Simulation summary

compound & symmetry & system & observed & functional & remark & ionization energy [eV] \\
\hline
orthorhombic TiO$_2$(001) & Pnma & 18.0 Å film & TiO2 (P42/mnm): ionisation energy = 7.36 eV (single crystal, (001) face, photoelectron spectroscopy) & optB88-vdW & - & 6.61 \\
tetragonal γ-LiAlO$_2$(001) & - & 4.7 Å film & - & PBE0@PBE & - & 7.75 \\
monoclinic HfO$_2$(010) & P2$_1$/c & 10.3 Å film & - & DFT-PBE & - & 3.60 \\
LuTlAsCl & R3m & sheet, 1 layer & - & DFT (LDA) & doubtful & 5.24 \\
fluorite CdF$_2$(110) & - & 9.7 Å film & CdF2 (Fm-3m): ionisation energy = 11.7 eV (photoemission threshold, Ar-sputtered and annealed surface, UPS) & DFT-PBE & - & 7.32 \\
As4Na4SbV & I222 & (010) slab, 14.0 Å film & - & DFT-PBE & - & 3.72 \\
orthorhombic YSc$_4$N$_5$(010) & Immm & 6.9 Å film & - & revTPSS & - & 3.35 \\
marcasite-type OsP$_2$(010) & Pnnm & 11.8 Å film & - & DFT-PBE & - & 5.35 \\